Computed values

| Compound | Symmetry | Case | Method | Remark | Result | measured |
|---|---|---|---|---|---|---|
| PtPdFe3 | I4mm | - | EAM (force field) | without LO-TO splitting | highest Γ-point phonon frequency 284 1/cm | - |
| CaLa2O4 | Fd-3m | - | HSE06+BSE | doubtful | ground-state direct-exciton binding energy 0.593 eV; n_BSE(589 nm) 2.000 | - |
| CrCd₃ | Pm3̄m | - | MACE-MPA-0 (machine-learned potential) | not the ground state | B_0 61 GPa | - |
| RbLi₂YCl₆ | R3̄ | - | r2SCAN | doubtful | electron effective mass m* 2.25 m0 | - |
| Mo₂S₂SeTe | P3m1 | (0001) biaxial strain, ε = -3% | MACE-MPA-0+D3(BJ) (machine-learned potential) | - | lowest Γ-point phonon frequency excluding acoustic modes (imaginary reported as negative) 17.87 1/cm | - |
| Sr₂PtZn₃Ga₄ | P4̄m2 | - | MS-B86bl | - | density of states within about 0.2 eV of the Fermi energy 0.421 states/eV per atom | - |
| SrPb₂Te₃ | Immm | with the lattice vectors of SrSn₂Te₃ | r2SCAN | - | B_0 48 GPa | - |
| K2LiAs | Cmcm | - | PET-MAD-S 1.6 (machine-learned potential) | without LO-TO splitting | highest Γ-point phonon frequency 500 1/cm | - |
| CaCdPH | P6₃mc | (0001) biaxial strain, ε = -2% | HSE06 | - | computed energy band gap 1.83 eV | - |
| LiSr₂AgP₂ | Amm2 | - | PET-OMat-S (machine-learned potential) | - | B_0 49 GPa | - |
| LuZrInAl | P4mm | with the lattice vectors of HfZrInAl | LDA | - | density of states within about 0.2 eV of the Fermi energy 0.857 states/eV per atom; average v_F 3.287 10⁵ m/s | - |
| MgCrSi4O10 | P4/ncc | - | PBEsol | - | maximum atom-resolved spin moment 3.147 μ_B | - |
| CB₄Cl₆O | R3m | applied [0001]–[112̄0] shear of +3% | r2SCAN+D3(BJ) | - | computed energy band gap 4.47 eV | - |
| Mg₃OSe₂ | Immm | - | PBEsol | - | E_onset (α = 10 μm⁻¹) 3.569 eV; spectral reflectance at 589 nm 21.54 %; refractive index n (λ = 589 nm) 2.731; optical constant k at λ = 589 nm 0.050; refractive index n (λ = 193 nm) 2.411; optical constant k at λ = 193 nm 2.283 | - |
| B19 VPt | - | [100] axis strained uniaxially by +3.6% | r2SCAN | doubtful: the average over energy may be far from the value at the Fermi level itself, and can even change the other way | density of states within about 0.2 eV of the Fermi energy 1.001 states/eV per atom | - |
| C₂₆H₁₂Br₄GaS₁₄ | P2₁/m | (001) biaxial strain, ε = +0.8% | HSE06+D3(BJ) | - | volume 15.7 Å3/atom | unstrained C26H12Br4GaS14 (P21/m): volume 16.26 Å³/atom (298 K, diffraction) |
| CdGeTeO₆ | P312 | - | GW (G₀W₀@HSE06) | - | computed lowest direct bandgap 5.392 eV | - |
| Co21Ga2B6 | Fm-3m | - | r2SCAN | - | computed energy band gap 0.00 eV | - |
| Li₆AsBi | P6̄m2 | - | PBEsol | - | density 3.719 g/cm³; mean nearest-neighbour (NN) spacing 2.599 Å; length of lattice vector a 4.553 Å; c 8.095 Å; avg. NN distance at the Bi site (11 neighbors) 2.855 Å | - |
| Ba₂Pb₄TiO₈ | I4/mmm | - | LAK | - | volume 19.0 Å3/atom | - |
| silicon diselenide (SiSe₂) | P3̄m1 | ε_biax = +2.25% in the (0001) plane, all other strains zero | PBEsol+D3(BJ) | - | computed lowest direct bandgap 1.194 eV | - |
| Bi₄SeS | P3̄m1 | - | r2SCAN+rVV10 | - | computed energy band gap 0.00 eV | - |
| PbTaNbV₂O₁₁ | R3m | (0001) biaxial strain, ε = -2% | r2SCAN | doubtful | hole eff. mass (directional harmonic avg.) 1.932 m0 | - |
| Sc4RuCo | I422 | - | PBEsol | - | volume 18.6 Å3/atom | - |